{"formula": "orthorhombic Al2CuIr", "sg": "Cmme, No. 67", "xc": "r2SCAN", "vibrational free energy (50 K) [meV/atom]": 42, "vibrational free energy (100 K) [meV/atom]": 40, "vibrational free energy (200 K) [meV/atom]": 26, "vibrational free energy (298 K) [meV/atom]": 3, "vibrational free energy (600 K) [meV/atom]": -109, "vibrational free energy (1000 K) [meV/atom]": -317}
{"formula": "CsGdP4O12", "sg": "P21/c", "xc": "r2SCAN", "mean on site force constant (Cs) [N/m]": 39, "mean on site force constant (Gd) [N/m]": 218, "mean on site force constant (P) [N/m]": 1025, "mean on site force constant (O) [N/m]": 384}
{"formula": "tetragonal MoO8TiY2", "sg": "I-4, No. 82", "xc": "r2SCAN", "remark": "has imaginary modes", "most imaginary phonon frequency [cm-1]": -20, "highest phonon frequency [cm-1]": 888, "highest longitudinal phonon frequency at gamma [cm-1]": 888}
{"formula": "tugtupite (AlBeClNa4O12Si4)", "case": "600 K", "xc": "r2SCAN", "lattice thermal conductivity [W/(m K)]": 2.0, "isotopically pure lattice thermal conductivity [W/(m K)]": 2.0, "lattice thermal conductivity in 100 nm grains [W/(m K)]": 1.8, "lattice thermal diffusivity [mm²/s]": 0.79, "isochoric heat capacity [MJ/(m³ K)]": 2.53, "heat capacity weighted anharmonic linewidth percent of frequency": 5.6}
{"formula": "cubic BaBiO3", "sg": "Fm-3m, No. 225", "xc": "r2SCAN", "bulk modulus [GPa]": 121, "experiment": "BaBiO3 (C2/m): bulk modulus = 157 GPa (high-pressure X-ray diffraction)"}
{"formula": "orthorhombic O4Sc4Se3", "sg": "Amm2, No. 38", "xc": "r2SCAN+SOC", "remark": "The undoped crystal's own electrons and holes change the coefficient by 10 μV/K or more up to 10¹⁸ per cm³ at 900 K, and the second set's often at heavier doping and lower temperature too. Those values hang on the gap, and on giving electrons and holes the same relaxation time. r2SCAN usually makes a gap too narrow. HSE06 gives these bands a gap of 1.39 eV", "undoped Seebeck coefficient (600 K) [μV/K]": -254, "undoped Seebeck coefficient (900 K) [μV/K]": -120}
{"formula": "rhombohedral Bi2MgO6Ti", "sg": "R3, No. 146", "case": "300 K", "xc": "r2SCAN", "lattice thermal conductivity within one 100 nm grain (a) [W/(m K)]": 2.0, "lattice thermal conductivity within one 100 nm grain (b) [W/(m K)]": 2.0, "lattice thermal conductivity within one 100 nm grain (c) [W/(m K)]": 1.7}
{"formula": "tetragonal Ge2W", "sg": "I4/mmm, No. 139", "xc": "r2SCAN", "rms displacement along one axis at 298 K (W) [Å]": 0.052, "rms displacement along one axis at 298 K (Ge) [Å]": 0.061}
{"formula": "cubic Laves phase SrPd2", "sg": "Fd-3m", "xc": "r2SCAN", "phonon-limited resistivity at 300 K [μΩ cm]": 19.0}
{"formula": "monoclinic AlCdCuS3", "sg": "Cm, No. 8", "case": "free holes", "xc": "HSE06+SOC", "Seebeck coefficient at 600 K (doping 1e+18 per cm³) [μV/K]": 659, "Seebeck coefficient at 600 K (doping 1e+19 per cm³) [μV/K]": 460, "Seebeck coefficient at 600 K (doping 1e+20 per cm³) [μV/K]": 262, "Seebeck coefficient at 600 K (doping 1e+21 per cm³) [μV/K]": 80}
{"formula": "monoclinic O6PtSr2Ti", "sg": "P21/c, No. 14", "case": "600 K", "xc": "r2SCAN", "lattice thermal conductivity [W/(m K)]": 2.2, "isotopically pure lattice thermal conductivity [W/(m K)]": 2.2, "lattice thermal conductivity in 100 nm grains [W/(m K)]": 2.0, "lattice thermal diffusivity [mm²/s]": 0.68, "isochoric heat capacity [MJ/(m³ K)]": 3.21, "heat capacity weighted anharmonic linewidth percent of frequency": 6.6}
{"formula": "tetragonal Bi2IO4Tb", "sg": "P4/mmm, No. 123", "case": "300 K", "xc": "r2SCAN", "frequency below which heat is carried (50%) [cm-1]": 62, "frequency below which heat is carried (90%) [cm-1]": 274}
{"formula": "orthorhombic HgP2", "sg": "Pna21, No. 33", "xc": "r2SCAN", "rms displacement along one axis at 0 K (Hg) [Å]": 0.041, "rms displacement along one axis at 0 K (P) [Å]": 0.049}
{"formula": "orthorhombic LaMg2N4Ta", "sg": "Pmn21, No. 31", "xc": "r2SCAN", "theoretical non-polar reference's band gap [eV]": 2.17}
{"formula": "gamma-InSe", "case": "300 K", "xc": "r2SCAN+rVV10", "frequency below which heat is carried (50%) [cm-1]": 41, "frequency below which heat is carried (90%) [cm-1]": 75}
{"formula": "tetragonal In2Se4Zn", "sg": "P-42m, No. 111", "xc": "HSE06", "electronic permittivity": 6.58, "refractive index": 2.56, "birefringence": 0.013, "reflectance below the gap": 0.193, "electronic polarisability [Å³ per formula unit]": 29.1, "experiment": "In2Se4Zn (I-4): electronic permittivity = 6.84 (film, nanostructure, transmittance and reflectance)"}
{"formula": "B2 AuZn", "xc": "r2SCAN", "phonon energy below which half of the resistivity at 77 K lies [meV]": 3.9}
{"formula": "alpha-Ti", "xc": "r2SCAN", "rms displacement at 298 K (Ti, c) [Å]": 0.083, "rms displacement at 298 K (Ti, perpendicular to c) [Å]": 0.082}
{"formula": "tetragonal Cd2CuGaSe4", "sg": "I-42m, No. 121", "case": "300 K", "xc": "r2SCAN+rVV10", "lattice thermal conductivity within one 100 nm grain (a) [W/(m K)]": 2.1, "lattice thermal conductivity within one 100 nm grain (b) [W/(m K)]": 2.1, "lattice thermal conductivity within one 100 nm grain (c) [W/(m K)]": 1.6}
{"formula": "rhombohedral AlNTi2", "sg": "R3m, No. 160", "xc": "r2SCAN", "superconducting temperature at other mu star (0.10) [K]": 0.00, "superconducting temperature at other mu star (0.16) [K]": 0.00}
{"formula": "chalcopyrite CuAlSe2", "sg": "I-42d", "xc": "r2SCAN", "thermal expansion at 300 K (a) [ppm/K]": 10.5, "thermal expansion at 300 K (b) [ppm/K]": 10.5, "thermal expansion at 300 K (c) [ppm/K]": 5.4}
{"formula": "monoclinic Au2F8Zn", "sg": "P21/c, No. 14", "case": "300 K", "xc": "r2SCAN", "frequency below which heat is carried in 100 nm grains (50%) [cm-1]": 38, "frequency below which heat is carried in 100 nm grains (90%) [cm-1]": 165}
{"formula": "monoclinic Ba2GaLiS4", "sg": "P21/m, No. 11", "case": "free holes", "xc": "r2SCAN+SOC", "highest power factor over relaxation time (300 K) [×10¹⁰ W/(m K² s)]": 9.2, "highest power factor over relaxation time (600 K) [×10¹⁰ W/(m K² s)]": 20, "highest power factor over relaxation time (900 K) [×10¹⁰ W/(m K² s)]": 28}
{"formula": "monoclinic KP2S6Sm", "sg": "P21, No. 4", "xc": "r2SCAN", "remark": "4f levels left out", "energy above hull [meV/atom]": 0.0, "density [g/cm³]": 3.01}